Computed values

| Crystal | Symmetry | Case | Method | Remark | Result | observed |
|---|---|---|---|---|---|---|
| ZnSiN2 (zinc silicon nitride) | R3m | - | DFT (PBE) | - | volume per atom 10.8 A^3/atom | - |
| CdSnS2 | P-4m2 | with the lattice vectors of CdZnS2 | r2SCAN meta-GGA | doubtful | mean density of states in a window of roughly ±0.2 eV centred on E_F 0.155 states/eV per atom | - |
| Ta3MoC2 | P3m1 | - | r2SCAN meta-GGA | - | E_f -0.59 eV atom⁻¹ | - |
| MgB2SnO6 | R-3 | - | PET-OMAD-S (machine-learned potential) | - | K_0 146 GPa | - |
| Na2HgI4 | P-42m | - | r2SCAN meta-GGA | - | volumetric mass density 4.101 g/cm3; average distance from each atom to its closest neighbor 2.920 angstrom; unit cell dimension a 7.712 angstrom; c-axis length 5.135 angstrom; Na-site bond length averaged over the 4 nearest neighbours 3.080 angstrom | - |
| GaBP2 | P3m1 | ε_biax = +1% in the (0001) plane | MS2 | - | energy relative to the unstrained structure 2.367 meV atom⁻¹; direction-averaged in-plane stress σ_ip (positive for tension) 2.499 GPa | - |
| rhombohedral germanium telluride | - | - | DFT (PBEsol) | without LO-TO splitting | highest phonon wavenumber at q = 0 (without LO–TO splitting) 115 1/cm | highest zone-centre phonon = 122 cm⁻¹ (rhombohedral, A1 mode, Raman) |
| Ta2TiCN2 | P-6m2 | - | DFT (PBEsol) | - | intrinsic resistivity at 300 K 32.5 μΩ·cm | - |
| HfZrCAs | P3m1 | - | DFT (PBEsol) | without LO-TO splitting | highest phonon wavenumber at q = 0 (without LO–TO splitting) 531 1/cm | - |
| cubic gallium arsenide | - | external pressure of 2 GPa | DFT (PBE) | - | calculated band-gap energy 0.69 eV | GaAs (cubic, F-43m) at ambient pressure: band gap = 1.4 eV (298 K) |
| zinc-blende CdSe | F-43m | - | DFT (PBEsol) | - | electron effective mass m* 0.05 m₀ | CdSe (F-43m): electron mass = 0.119 m_e (film, doped, 10.5 nm, 4.2 K, cyclotron resonance) |
| fcc hafnium | - | - | PET-OMAD-S (machine-learned potential) | - | K_0 110 GPa | Hf (hcp, P63/mmc): bulk modulus = 109 GPa |
| TaCo2Ag | P4/mmm | - | MACE-MPA-0 (machine-learned potential) | - | isotropic shear modulus μ (Hill approximation) 81.49 GPa; E_VRH 216.3 GPa; C11 302.6 GPa; C12 115.7 GPa; C13 194.9 GPa; C33 279.7 GPa | - |
| Li2CuSn | F-43m | - | PET-OMat-S (machine-learned potential) | - | K_0 54 GPa | - |
| C | Fd-3m | -1% biaxial strain in the (001) plane | DFT-LDA | - | hole conductivity effective mass (directional harmonic mean) 0.339 m₀; energy relative to the unstrained structure 4.460 meV atom⁻¹; direction-averaged in-plane stress σ_ip (positive for tension) -12.53 GPa | unstrained C (diamond, Fd-3m): hole mass = 0.75 m_e (300 K, density-of-states) |
| Al (aluminum) | Fm-3m | - | DFT (PBEsol) | - | electron-phonon coupling strength λ 0.406; 300 K electron mean free path 23.12 nm | electron–phonon coupling constant = 0.4 |
| wurtzite aluminum nitride | - | ε_biax = -1.2% in the (0001) plane | DFT (PBEsol) | - | out-of-plane strain normal to (0001) 0.723 % | - |
| rock-salt tantalum carbide | Fm-3m | uniaxial [001] strain of +1.2% | DFT (PBE) | - | basal-plane ρλ 7.084 10⁻¹⁶ Ω m²; ρ_0λ along c 7.159 10⁻¹⁶ Ω m²; energy relative to the unstrained structure 2.666 meV atom⁻¹; uniaxial stress (+ tensile, − compressive) 6.778 GPa | - |
| rock-salt barium sulfide | - | ε_biax = +1.5% in the (111) plane | GW (G₀W₀@PBE) | - | calculated band-gap energy 3.49 eV | unstrained BaS (rock salt, Fm-3m): band gap = 3.8 eV (indirect) |
| MgGeN2 (magnesium germanium nitride) | R-3m | - | DFT (PBEsol) | - | unit cell dimension a 2.965 angstrom; c-axis length 14.93 angstrom; volumetric mass density 5.476 g/cm3; average distance from each atom to its closest neighbor 2.080 angstrom; shortest center-to-vertex distance in the Ge coordination polyhedron 2.040 angstrom; maximum first-shell bond length around germanium 2.040 angstrom | MgGeN2 (Pna21): density = 4.41 g/cm³ (X-ray density, X-ray powder diffraction) |
| Föppl-structure lithium peroxide | - | ε_biax = -1.5% in the (11-20) plane | PBE+D4 | - | calculated direct band gap 2.329 eV | unstrained LiO (P63/mmc): optical gap = 3.0 eV (powder, 295 K, UV/Vis diffuse reflectance) |
| GaBAs2 | P-4m2 | - | PET-MAD-S 1.6 (machine-learned potential) | - | volume per atom 17.9 A^3/atom | - |
| Sr2ZnN2 | I4/mmm | +1.5% biaxial strain in the (001) plane | DFT (PBEsol) | - | unit cell dimension a 3.884 angstrom; c-axis length 12.64 angstrom; volumetric mass density 4.680 g/cm3; average distance from each atom to its closest neighbor 2.091 angstrom; shortest center-to-vertex distance in the Sr coordination polyhedron 2.494 angstrom; maximum first-shell bond length around strontium 2.752 angstrom | unstrained Sr2ZnN2 (I4/mmm): a = 3.857, c = 12.935 Å (diffraction) |
| ordered Si0.5Sn0.5 | P-6m2 | ε_biax = +0.75% in the (0001) plane | DFT (PBEsol) | - | K_0 58 GPa | - |